r2SCAN+U run on Cr(SO4)2 (space group P1) finished: effective mass of electrons = 12.00 m_0
HSE run on La2CuIrO6 (space group P21/c) finished: computed smallest direct band-gap energy Eg,dir = 0.95 eV
r²SCAN run on CaIrInGa (space group Cmc21) finished: CIELAB lightness L* = 77, CIELAB a* = 5, b* coordinate in CIELAB colour space = 4, chroma (C*ab) = 6
r2SCAN+U run on RaMn(CO3)F2 (space group P63/m) finished: ΔHf = -2.7 eV per atom
r²SCAN run on Sr2Cu3ZnAs4 (space group P-4m2) finished: shortest Cu–As bond length = 2.46 Å, shortest Zn–As bond length = 2.58 Å, shortest Sr–As bond length = 3.29 Å
r²SCAN run on Sr2NiPd4Ga3 (space group P-4m2) finished: plasma frequency = 3.66 eV, root-mean-square Fermi velocity = 4.09 ×10⁵ m/s, ρ0λ product = 16.3 ×10⁻¹⁶ Ω m², plasma frequency along the direction where it is lowest = 2.38 eV, highest plasma frequency ωp in any direction = 4.15 eV, ρ0λ along the best axis = 12.9 ×10⁻¹⁶ Ω m²
r2SCAN+SOC run on Ga2GeO4F2 (space group Pnma) finished: r2SCAN band gap with spin-orbit coupling = 3.83 eV
r2SCAN+rVV10 run on Tl5I5Br (space group C2/m) finished: Tl 6s orbital occupancy per atom = 1.9, DOS-weighted average of E − EF over occupied Tl 6s states = -4.20 eV, Tl 6p orbital occupancy per atom = 1.0, I 5p orbital occupancy per atom = 5.2, DOS-weighted average of E − EF over occupied I 5p states = -1.65 eV, Br 4p orbital occupancy per atom = 5.3
r2SCAN shifted to the HSE06 gap run on Na2PuO4 (space group Pbam) finished: refractive index along the a axis at 589 nm = 1.89, nb(589 nm) = 2.06, refractive index for 589 nm light polarised parallel to the c-axis = 3.37
r²SCAN run on CaLaNi6Pt2B2 (space group P6/mmm) finished: CIELAB lightness L* = 77, CIELAB a* = 1, b* coordinate in CIELAB colour space = 1, chroma (C*ab) = 2
r²SCAN run on Ca6HfS8 (space group Fm-3m) finished: shortest Hf–S bond length = 2.58 Å, shortest Ca–S bond length = 2.82 Å
r2SCAN+rVV10 run on C10H10MnN8O6 (space group P-1) finished: energy separation between the spin-up and spin-down valence band maxima = 1.24 eV, energy of the other spin channel's band edge above the conduction band minimum = 0.02 eV
HSE run on BaBe2Cl6 (space group C2/c) finished: computed smallest direct band-gap energy Eg,dir = 6.31 eV, computed band gap including spin-orbit coupling = 6.23 eV
r2SCAN shifted to the HSE06 gap run on SrS2 (space group I4/mcm) finished: refractive index extrapolated to infinite wavelength = 2.23, optical permittivity ε_opt = 4.99, index of refraction at 589 nm = 2.33, birefringence in the long-wavelength limit = 0.246, double refraction for 589 nm light = 0.283, lowest photon energy with direct absorption coefficient α_dir ≥ 1 μm⁻¹ = 3.14 eV
r²SCAN run on La2Ag4InSn3 (space group P-4m2) finished: ⟨V_Bader⟩(La) = 25.1 Å^3, ⟨V_Bader⟩(Ag) = 22.9 Å^3, ⟨V_Bader⟩(In) = 23.8 Å^3, ⟨V_Bader⟩(Sn) = 26.4 Å^3
r²SCAN run on MgVGe (space group P4/nmm) finished: ρλ along the worst axis = 238 ×10⁻¹⁶ Ω m²
r²SCAN run on CrNiAs (space group Pnma) finished: site-projected magnetic moment of Cr = 3.12 μ_B, site-projected magnetic moment of Ni = -0.14 μ_B, site-projected magnetic moment of As = -0.13 μ_B [lab value: CrNiAs (P-62m): ordered moment 1.25 μB (powder, for Cr, neutron diffraction), ordered moment 0.15 μB (powder, for Ni, neutron diffraction)]
r2SCAN+SOC run on Eu2(CN2)Br2 (space group C2/m) finished: spin part of the magnetisation = 1.04 T
r²SCAN run on Hf2MnAg (space group P4/mmm) finished: shortest Hf–Mn bond length = 2.70 Å, shortest Hf–Ag bond length = 3.01 Å
r2SCAN+U run on AcFe3(BO3)4 (space group R32) finished: magnitude of ms(Fe) with SOC = 4.01 μ_B
HSE run on Sr2H3F (space group Pmc21) finished: computed energy band gap = 5.2 eV
r²SCAN run on SrZnOS (space group Pbca) finished: Vzz(S) = 5.40 ×10²¹ V/m², S quadrupolar asymmetry parameter ηQ = 0.91, size of the S NMR quadrupolar coupling CQ = 9.06 MHz, highest nuclear quadrupole resonance frequency of sulfur = 5.11 MHz
r2SCAN+rVV10 run on VN3S2Br2 (space group P-1) finished: Br 4p orbital occupancy per atom = 5.4, Br 4p-band center vs. VBM (occupied states) = -2.26 eV
r2SCAN+rVV10 run on C8H22N8NiO10 (space group P-1) finished: elastic modulus c11 = 68.4 GPa, elastic modulus c12 = 25.6 GPa, elastic modulus c13 = 24.8 GPa, elastic modulus c22 = 35.4 GPa, elastic modulus c23 = 21.6 GPa, elastic modulus c33 = 47.5 GPa